When Ta4SnC2P [P-6m2] is calculated with hybrid DFT (HSE06), the elastic constant C33 is 353.2 GPa, the elastic constant C44 is 134.9 GPa, the Poisson's ratio (Hill average) is 0.274, the longitudinal speed of sound in a polycrystal is 5.380 km/s, the transverse speed of sound in a polycrystal is 3.000 km/s and the elastic Debye temperature is 408.0 K.

When Sn7Pb [P-43m] is calculated with revTPSS, the formation energy is 0.06 eV/atom.

We ran DFT (r2SCAN) on BaTiAs2O8 [No. 12] and found that its static dielectric constant is 16.7.

When Ga3AlAsSb3 [No. 25] is calculated with DFT (r2SCAN) (remark: without LO-TO splitting), the highest zone-center phonon frequency is 335 cm-1.

We ran DFT (LDA) on HfZrMoIr [No. 216] and found that its volume is 16.9 Å³/atom.

We ran BLYP on Y2NiZn [No. 225] and found that its computed band gap is 0.00 eV.

We ran HSE12s on CsNa2Bi [No. 59] (ε_[010] = -1%, uniaxial) and found that its computed band gap is 0.41 eV.

We ran DFT-PBEsol on Tl2PbI4 [C2/m] and found that its static dielectric constant is 20.6.

When ordered Mg0.5Zn0.5S [No. 166] is calculated with r2SCAN+D3(BJ), the volume is 22.3 Å³/atom.

When Ge3SeS5 [No. 156] (in the unit cell of Pt3SeS5) is calculated with DFT (r2SCAN), the computed band gap is 0.00 eV.

We ran DFT-PBEsol on NaGaAs [C2/m] (-3% biaxial strain in the (001) plane, other dimensions held) and found that its energy relative to the unstrained cell is 13.23 meV/atom and its mean in-plane stress, positive in tension is -3.302 GPa.

When GaSnO2 [R-3m] is calculated with HISS+SOC, the density of states within about 0.2 eV of the Fermi level is 0.091 states/eV per atom.

When Li2MnSnSe4 [No. 82] ((001) plane strained biaxially by +3%) is calculated with DFT (r2SCAN), the volume is 26.0 Å³/atom.

When CoBiSe [No. 31] (in the unit cell of CoBiTe) is calculated with HSEsol, the density of states within about 0.2 eV of the Fermi level is 0.121 states/eV per atom.

When NaLi2YP2 [No. 164] is calculated with PET-OMat-S+D3(BJ) (machine-learned potential) (remark: without LO-TO splitting), the highest zone-center phonon frequency is 458 cm-1.

When Zr3Si5 [No. 189] is calculated with DFT (r2SCAN), the density is 5.148 g/cm³, the mean distance to the nearest neighbour is 2.544 Å, the lattice constant a is 6.380 Å, the lattice constant c is 3.790 Å and the mean distance from the Zr site to its 10 nearest neighbours is 2.855 Å.

When Sn2GePb9 [No. 156] is calculated with rMS-RPBEl, the formation energy is 0.24 eV/atom.

We ran optB88-vdW on Zr4CuGa [No. 97] and found that its density of states within about 0.4 eV of the Fermi level is 1.085 states/eV per atom.

We ran GW (G₀W₀@r2SCAN) on BaTiF6 [No. 166] (ε = +2.4% along [11-20], all other strain components zero) and found that its computed band gap is 8.55 eV.

We ran DD-RSH-CAM on SrZn2F6 [P-31m] (+1% uniaxial strain along [1-100]) and found that its computed band gap is 11.68 eV.

When ZrSn2Se4Te2 [No. 156] is calculated with HSE06+D3(BJ), the volume is 25.9 Å³/atom.

When hexagonal InGaO3 [P63/mmc] (+2.25% shear strain between [0001] and [11-20]) is calculated with DFT-PBEsol, the computed smallest direct gap is 1.751 eV. Measurements on unstrained InGaO3 (β-Ga2O3 type, C2/m) find a band gap of 3.3 eV (approximate).

We ran DFT-PBEsol on In7N3As3Sb [No. 44] (ε = -2.4% along [001], all other strain components zero) and found that its lowest optical phonon at the zone centre (negative if imaginary) is 21.74 cm⁻¹.

When 3R-WS2 (ε_[1-100] = -2.4%, uniaxial) is calculated with rVV10 (remark: without LO-TO splitting), the highest zone-center phonon frequency is 417 cm-1. Experimentally, unstrained WS2 (P63/mmc) has a highest zone-centre phonon of 438.3 cm⁻¹ (powder, 300 K, infrared reflectance).

When Ba2PtCuSb2 [No. 38] is calculated with r2SCAN+SOC, the density of states within about 0.4 eV of the Fermi level is 0.407 states/eV per atom.

When ordered ZrSi0.5Ge0.5 [No. 31] is calculated with AM05 (remark: doubtful: it includes the strain energy of another functional's geometry), the formation energy is -0.96 eV/atom.

When MgLa2TiO6 [R-3] is calculated with DFT-PBEsol, the lowest optical phonon at the zone centre (negative if imaginary) is -50.49 cm⁻¹.

We ran DFT-PBEsol on Rb2MgHgF6 [No. 225] and found that its formation energy is -2.63 eV/atom.

We ran RPA@PBEsol on MoMn2Al [Fm-3m] (remark: doubtful: it includes the strain energy of another functional's geometry) and found that its formation energy is -0.10 eV/atom.

We ran r2SCAN+D3(BJ) on Zr3SSe5 [No. 156] and found that its volume is 25.1 Å³/atom.

We ran DFT-PBEsol on BaMg2Bi2O8 [R-3] and found that its mean electron effective mass is 0.28 m_e.

We ran Tersoff (force field) on Ge3Si5 [R3m] (-0.8% uniaxial strain along [0001]) and found that its volume is 20.8 Å³/atom.